## hexagonal ordered W0.5Mo0.5S2 in P-6m2
GW (G₀W₀@PBE) results
theoretical bandgap: 1.3 eV
experimental value: W0.5Mo0.5S2 (alloy, P63/mmc): band gap = 1.4 eV (photoluminescence at ambient conditions)

## rhombohedral Zn2GaIn3O8 in R-3m, +2.4% biaxial strain in the (0001) plane
AM05 results
theoretical lowest direct bandgap: 1.289 eV

## In2GaAl3N6 in Cm
HSE06@PBE results
theoretical lowest direct bandgap: 2.550 eV

## hexagonal MoNbN2 in P-6m2
AM05 results
electronic DOS in a window of about ±0.2 eV centered on the Fermi energy: 0.428 states/eV per atom
avg. Fermi velocity vF: 4.119 10⁵ m/s

## lonsdaleite (C) in P6_3/mmc, -1% biaxial strain in the (0001) plane
DFT (PBEsol) results
remark: without LO-TO splitting
highest-frequency Γ mode without LO–TO splitting: 1351 cm-1
experimental value: unstrained C (diamond, Fd-3m): highest zone-centre phonon = 1332 cm⁻¹ (single crystal, Raman)

## orthorhombic ordered Ga0.2Al0.8As in Imm2, +1% uniaxial strain along [001], other dimensions held
DFT (LDA) results
E_strain: 0.740 meV atom⁻¹
uniaxial normal stress (compression negative): 1.116 GPa

## trigonal Nb3W2Mo in P3m1, -0.8% uniaxial strain along [11-20]
DFT (PBE) results
electronic DOS in a window of about ±0.2 eV centered on the Fermi energy: 0.644 states/eV per atom
E_strain: 0.768 meV atom⁻¹
uniaxial normal stress (compression negative): -1.667 GPa

## TiTa2NbC4 in R3m
DFT (r2SCAN) results
remark: doubtful: it includes the strain energy of another functional's geometry
heat of formation: -0.8 eV atom⁻¹

## tetragonal Rb2PdCl4 in P4/mmm, +1.6% biaxial strain in the (001) plane
DFT (PBE) results
strain perpendicular to the (001) plane: -1.058 %

## trigonal Si3CGe2 in P3m1, +2% biaxial strain in the (0001) plane
DFT (PBEsol) results
lattice parameter a: 3.716 Å
unit-cell parameter c: 9.041 Å
ρ_calc: 3.710 g/cm3
mean nearest-neighbor separation: 2.169 Å
smallest first-neighbour distance of carbon: 1.902 Å
longest center-to-vertex distance in the C coordination polyhedron: 1.902 Å

## rhombohedral B2Te3 in R-3c
vdW-DF results
remark: doubtful
orientationally averaged effective hole mass (harmonic average): 0.785 mₑ

## body-centered cubic Mo
rSCAN results
electronic DOS in a window of about ±0.2 eV centered on the Fermi energy: 0.547 states/eV per atom
avg. Fermi velocity vF: 8.546 10⁵ m/s